{"compound": "ScInAlN3", "space_group": "P3m1", "method": "r2SCANh", "calculated widest gap near the Fermi level [eV]": 1.965, "calculated gap between filled and empty levels [eV]": 1.965}
{"compound": "Sb4O5Cl2", "space_group": "P21/c", "system": "F substituting for Cl, 1 in 8", "method": "DFT (r2SCAN)", "calculated widest gap near the Fermi level [eV]": 3.046, "calculated gap between filled and empty levels [eV]": 3.046, "observed": "undoped Sb4O5Cl2 (monoclinic, P21/c): band gap = 3.37 eV (powder, UV-vis diffuse reflectance)"}
{"compound": "ordered MgSe0.5Te0.5", "space_group": "R-3m", "system": "neutral magnesium vacancy, 52-atom cell", "method": "hybrid DFT (HSE06)", "calculated widest gap near the Fermi level [eV]": 1.181, "calculated gap between filled and empty levels [eV]": 0.000}
{"compound": "Ag3P11", "space_group": "Cm", "system": "Cd substituting for Ag (site 3 of 3), 1 in 6", "method": "DFT-PBEsol", "calculated widest gap near the Fermi level [eV]": 0.595, "calculated gap between filled and empty levels [eV]": 0.000}
{"compound": "CdHgZnSe3", "space_group": "P1", "method": "hybrid DFT (HSE06)", "calculated widest gap near the Fermi level [eV]": 1.134, "calculated gap between filled and empty levels [eV]": 1.134}
{"compound": "stannite-type copper cadmium tin sulfide", "system": "tin-site ruthenium, 1 in 4", "method": "CAM-B3LYP", "calculated widest gap near the Fermi level [eV]": 4.044, "calculated gap between filled and empty levels [eV]": 4.044, "observed": "undoped Cu2CdSnS4 (I-42m): optical gap = 1.37 eV"}
{"compound": "magnesium orthosilicate", "space_group": "Cmc2_1", "system": "silicon-site platinum, 1 in 10", "method": "GW (G0W0@r2SCAN)", "calculated widest gap near the Fermi level [eV]": 5.340, "calculated gap between filled and empty levels [eV]": 5.340, "observed": "undoped Mg2SiO4 (forsterite, Pnma): band gap = 8.8 eV"}
{"compound": "Y3BiO7", "space_group": "P-1", "method": "HISS", "calculated widest gap near the Fermi level [eV]": 3.984, "calculated gap between filled and empty levels [eV]": 3.984}
{"compound": "silica", "space_group": "Ibam", "system": "silicon-site iridium (site 1 of 2), 8.33% Ir", "method": "DFT-PBEsol", "remark": "doubtful", "calculated widest gap near the Fermi level [eV]": 1.107, "observed": "undoped SiO2 (phase not stated): band gap = 9.0 eV (300 K)"}
{"compound": "Pb6SSe2Te3", "space_group": "P1", "system": "As substituting for Te (site 2 of 3), 1 in 6", "method": "DFT (r2SCAN)", "calculated widest gap near the Fermi level [eV]": 0.548, "calculated gap between filled and empty levels [eV]": 0.000}
{"compound": "ordered Sn0.375Si0.625", "space_group": "Pm", "method": "hybrid DFT (HSE06)", "calculated widest gap near the Fermi level [eV]": 0.755, "calculated gap between filled and empty levels [eV]": 0.755}
{"compound": "ordered Sn0.5Ge0.5S0.5Se1.5", "space_group": "C2/m", "method": "HSE06+D3(BJ)", "calculated widest gap near the Fermi level [eV]": 0.709, "calculated gap between filled and empty levels [eV]": 0.709}
{"compound": "cubic antiperovskite Ca3GeO", "method": "hybrid DFT (HSE06)", "calculated widest gap near the Fermi level [eV]": 0.494, "calculated gap between filled and empty levels [eV]": 0.494, "observed": "Ca3GeO (Imma): band gap = 0.8 eV (powder, diffuse reflectance)"}
{"compound": "CdHgS2", "space_group": "Pmc21", "system": "Te substituting for S (site 2 of 2), 1 in 16", "method": "hybrid DFT (HSE06)", "calculated widest gap near the Fermi level [eV]": 1.190, "calculated gap between filled and empty levels [eV]": 1.190}
{"compound": "NaTl2BiI6", "space_group": "R3", "method": "rSCAN", "calculated widest gap near the Fermi level [eV]": 2.601, "calculated gap between filled and empty levels [eV]": 2.601}
{"compound": "HfVSi2O7", "space_group": "C2", "method": "hybrid DFT (HSE06)", "calculated widest gap near the Fermi level [eV]": 3.324, "calculated gap between filled and empty levels [eV]": 3.324, "largest spin moment on one atom [μB]": 2.672}
{"compound": "La2CrO6", "space_group": "C2/c", "system": "oxygen-site fluorine (site 3 of 3), 1 in 24", "method": "DD-r2SCANH", "calculated widest gap near the Fermi level [eV]": 2.914, "calculated gap between filled and empty levels [eV]": 2.914, "net spin moment of the cell [μB]": 1, "largest spin moment on one atom [μB]": 0.868, "observed": "undoped La2CrO6 (C2/c): band gap = 2.39 eV (powder, diffuse reflectance absorption edge)"}
{"compound": "Sc2InGaN4", "space_group": "Pmmm", "system": "P substituting for N (next to 2 In and 4 Sc), 1 in 16", "method": "HISS", "calculated widest gap near the Fermi level [eV]": 1.259, "calculated gap between filled and empty levels [eV]": 1.259}
{"compound": "La2OSeF2", "space_group": "R-3m", "system": "selenium-site bismuth, 16.7% Bi", "method": "DFT-PBEsol", "remark": "doubtful: the moment doesn't fit the electron count, so bands are partly filled on this k-mesh", "calculated widest gap near the Fermi level [eV]": 1.310, "calculated gap between filled and empty levels [eV]": 0.000}
{"compound": "TiMn2O6", "space_group": "P-31m", "method": "HSEsol", "remark": "not the ground state", "calculated widest gap near the Fermi level [eV]": 2.578, "calculated gap between filled and empty levels [eV]": 2.578, "largest spin moment on one atom [μB]": 2.696}
{"compound": "Zn3Al2O6", "space_group": "R3m", "system": "neutral zinc vacancy (site 1 of 3), 44-atom cell", "method": "DD-RSH-CAM", "remark": "doubtful", "calculated widest gap near the Fermi level [eV]": 2.880}
{"compound": "NbSeO5", "space_group": "P1", "system": "niobium-site tantalum (6-fold site), 1 in 4", "method": "hybrid DFT (HSE06)", "calculated widest gap near the Fermi level [eV]": 4.605, "calculated gap between filled and empty levels [eV]": 4.605}
{"compound": "PbCd5Se6", "space_group": "R3", "system": "selenium-site sulfur (site 2 of 4), 1 in 24", "method": "PBEsol+D3(BJ)", "calculated widest gap near the Fermi level [eV]": 0.454, "calculated gap between filled and empty levels [eV]": 0.454}
{"compound": "SrIn2SnO6", "space_group": "R3", "system": "tin-site antimony, 1 in 4", "method": "PBEsol+D3(BJ)", "calculated widest gap near the Fermi level [eV]": 1.197, "calculated gap between filled and empty levels [eV]": 0.000}